Q: What does r2SCAN+rVV10 give for Rb2AgBiBr6 [Fm-3m]?
A: The V/N is 35.0 Å^3/atom.

Task: estimate the r2SCAN+rVV10 result for SrBiI [P21/m].
Answer: V/N 35.3 Å^3/atom

Task: estimate the r2SCAN+rVV10 result for tetragonal Sn3PdLa [I4mm, tetragonal].
Answer: V/N 25.4 Å^3/atom

Task: estimate the DFT (r2SCAN) result for tetragonal PaBiO4 [P4/nmm, tetragonal].
Answer: V/N 13.9 Å^3/atom

Task: estimate the DFT (r2SCAN) result for trigonal ThLi2KP2 [P-3m1, trigonal].
Answer: V/N 27.3 Å^3/atom

Task: estimate the DFT (r2SCAN) result for hexagonal CeBaN2 [P63/mmc, hexagonal].
Answer: V/N 18.4 Å^3/atom

Q: What does DFT (r2SCAN) give for LaYBe4C4 [P4/mmm]?
A: The V/N is 10.1 Å^3/atom.

Task: estimate the DFT (r2SCAN) result for rhombohedral CoScB2O6 [R-3, rhombohedral].
Answer: V/N 8.9 Å^3/atom

Q: What does DFT (r2SCAN) give for Na2Hg3PbBi4 [P4/mmm]?
A: The V/N is 28.8 Å^3/atom.

Q: What does DFT (r2SCAN) give for Pt5ZnP [P4/mmm]?
A: The V/N is 15.0 Å^3/atom.

Q: What does DFT (r2SCAN) give for monoclinic ScTm3Te6 [C2/m, monoclinic]?
A: The V/N is 32.9 Å^3/atom.

Q: What does r2SCAN+rVV10 give for Ti2VAu [P42/mmc]?
A: The V/N is 15.7 Å^3/atom.

Q: What does r2SCAN+rVV10 give for Na2LiBi [R3m]?
A: The V/N is 24.7 Å^3/atom.

Q: What does hybrid DFT (HSE06) give for cubic InLi3N2 [Ia-3, cubic]?
A: The V/N is 10.6 Å^3/atom.

Task: estimate the DFT (r2SCAN) result for monoclinic BeLi2SiTe4 [Pc, monoclinic].
Answer: V/N 27.7 Å^3/atom

Q: What does DFT (PBEsol) give for cubic Al2PtLi [Fm-3m, cubic]?
A: The V/N is 13.8 Å^3/atom.
As measured, Al2PtLi (Fm-3m) has a volume of 13.44 Å³/atom (diffraction).

Task: estimate the r2SCAN+rVV10 result for trigonal MgAgYCl6 [P312, trigonal].
Answer: V/N 24.9 Å^3/atom

Q: What does DFT (r2SCAN) give for Ba3Sr2Ge3 [Fmmm]?
A: The V/N is 36.0 Å^3/atom.

Task: estimate the r2SCAN+rVV10 result for monoclinic SnSrSe2 [Pm, monoclinic].
Answer: V/N 29.4 Å^3/atom

Task: estimate the DFT (PBEsol) result for ThTe [Pm-3m].
Answer: V/N 27.4 Å^3/atom
Measurements on it find a volume of 28.27 Å³/atom (diffraction).

Q: What does DFT (r2SCAN) give for rhombohedral OsCaNa2H6 [R-3, rhombohedral]?
A: The V/N is 10.8 Å^3/atom.

Q: What does r2SCAN+rVV10 give for rhombohedral BiSb3O6 [R-3m, rhombohedral]?
A: The V/N is 17.0 Å^3/atom.

Q: What does DFT (r2SCAN) give for orthorhombic Ag2Na2KCl5 [Immm, orthorhombic]?
A: The V/N is 23.3 Å^3/atom.

Q: What does r2SCAN+rVV10 give for rhombohedral Sn2CdPb2Te5 [R-3m, rhombohedral]?
A: The V/N is 31.8 Å^3/atom.